Simulation summary

Q: What does r2SCAN meta-GGA give for B substituting for N in Ti4ZnInN2 in P-6m2 (1 in 8)?
A: The substitution energy is 2.71 eV.

Q: What does r2SCAN meta-GGA give for a (010) slab of Ru₂CuAl₃ (slab thickness ca. 12 Å, Miller indices {110} in the underlying cubic lattice, Co substitution at the outermost Ru positions)?
A: The net moment is 0.25 μB per atom.

Q: What does GGA-PBEsol give for AcLaTl₂Te₂Se₂ in P2/m?
A: The energy of formation is -1.20 eV per atom.

Q: What does HSE12s give for a (110) slab of Ta₃Ag₂ (approximately 7 Å thick, with Au on the outermost Ag sites) (remark: doubtful)?
A: The density of states within about 0.2 eV of the Fermi level is 0.575 states/eV per atom.

Q: What does HISS+SOC give for the (100) surface of ScBiS3 in P21/m (6.1 Å film)?
A: The calculated band gap is 1.99 eV.

Task: estimate the SCAN0 result for InAl₅As₆ in R3.
Answer: calculated widest gap near the Fermi level 3.173 eV and calculated gap between filled and empty levels 3.173 eV

Task: estimate the PBEsol+DMFT result for CrFCl₂ in Immm.
Answer: largest lasting moment of a d shell in the paramagnet 3.005 μB and largest instantaneous moment of a d shell 3.143 μB

Task: estimate the EAM (force field) result for Ag₉Cu in P4/mmm.
Answer: shear modulus (Hill average) 31.97 GPa, Young's modulus (Hill average) 87.38 GPa, elastic constant C11 163.4 GPa, elastic constant C12 65.53 GPa, elastic constant C13 98.06 GPa and elastic constant C33 131.7 GPa

Task: estimate the GGA-PBEsol result for wurtzite magnesium monosulfide(112̄0) (slab thickness = 14.1 Å).
Answer: ionization potential 6.51 eV

Task: estimate the optB88-vdW result for Nb₂FePtSn₂ in Fdd2.
Answer: calculated widest gap near the Fermi level 0.563 eV and calculated gap between filled and empty levels 0.563 eV

Task: estimate the r²SCAN+rVV10 result for TiCu₄ in Pnma.
Answer: energy of formation -0.10 eV per atom
In experiments on TiCu4 (Pnma), the formation enthalpy is -27.65 kJ/mol (calorimetry).

Task: estimate the B1WC result for a neutral missing Cl atom (VCl) (6-fold site) in CsCl₂ in I4/mmm (30-atom supercell).
Answer: calculated widest gap near the Fermi level 2.087 eV, calculated gap between filled and empty levels 2.087 eV, net spin moment of the cell 1 μB and largest spin moment on one atom 0.472 μB